Crystal	Space group	Case	Method	Remark	Result	experimental value
fcc nickel	-	-	PBEsol	-	Debye temperature derived from elastic moduli 514.8 K	Debye temperature 375 K (coarse-grained)
orthorhombic Fe2Pt3PdNi2	Pmm2	-	PET-OMat-S (machine-learned potential)	-	lowest Γ-point phonon frequency excluding acoustic modes (imaginary reported as negative) 85.22 cm-1	-
h-boron nitride	P63/mmc	+1.6% [1-100] uniaxial strain	rev-vdW-DF2	-	CBM effective mass 0.52 m_e	-
hexagonal Hf6AlSiC4	P-6m2	-	PBEsol	-	density of states N(E) averaged over approximately EF ± 0.4 eV 0.250 states/eV per atom	-
L12 Zr3Al	-	-	PBE	-	cell length a 4.381 Å; density 5.936 g/cm3; average nearest-neighbor distance ⟨dNN⟩ 3.098 Å	a = 4.37 Å (L1_2), density 5.971 g/cm³ (X-ray density)
BaSrSnZrO6	Pmmm	-	PBEsol	-	cell volume per atom 14.0 Å³ per atom	-
trigonal GeSi2	P3m1	-0.8% biaxial strain parallel to (11-20)	GFN1-xTB (tight binding)	-	lowest Γ-point phonon frequency excluding acoustic modes (imaginary reported as negative) 61.73 cm-1	-
LaMnRuSi2	I-4m2	+3% uniaxial strain along [100], other dimensions held	SevenNet-l3i5 (machine-learned potential)	-	E_strain 7.763 meV/atom; uniaxial normal stress (compression negative) 4.571 GPa	-
orthorhombic Zn2SeTe	Amm2	-	PBE	-	density of states N(E) averaged over approximately EF ± 0.2 eV 0.251 states/eV per atom; average band velocity magnitude at EF 4.718 10⁵ m/s	-
tetragonal In2AlAs3	I-4m2	in the In2AlP3 lattice	HSE06@PBE	-	computed VBM–CBM gap 1.70 eV	-
rhombohedral Tl3SbS3	R3m	+2.25% strain along [11-20], no Poisson relaxation	r2SCAN	without LO-TO splitting	highest-frequency Γ mode without LO–TO splitting 323 cm-1	unstrained Tl3SbS3 (R3m): highest zone-centre phonon 326 cm⁻¹ (powder, 77 K, infrared absorption)
tetragonal SnBi2Te4	I-4m2	P = 2 GPa	GFN1-xTB (tight binding)	-	cell volume per atom 29.6 Å³ per atom	-
monoclinic W2Se3S	Cm	+0.8% biaxial strain parallel to (001)	GW (G₀W₀@PBE)	-	computed VBM–CBM gap 1.37 eV	-
tetragonal CaPd2As2	I4/mmm	in the LaPd2As2 lattice	PBEsol	-	density of states N(E) averaged over approximately EF ± 0.2 eV 0.415 states/eV per atom	-
orthorhombic RuPd2Ir3Si3	Amm2	-	r2SCAN	-	ΔEf -0.48 eV/atom	-
rutile (titanium dioxide)	-	-1.5% biaxial strain parallel to (100)	HSE06	-	computed VBM–CBM gap 3.42 eV	unstrained TiO2 (P42/mnm): band gap 2.98 eV (powder, diffuse reflectance)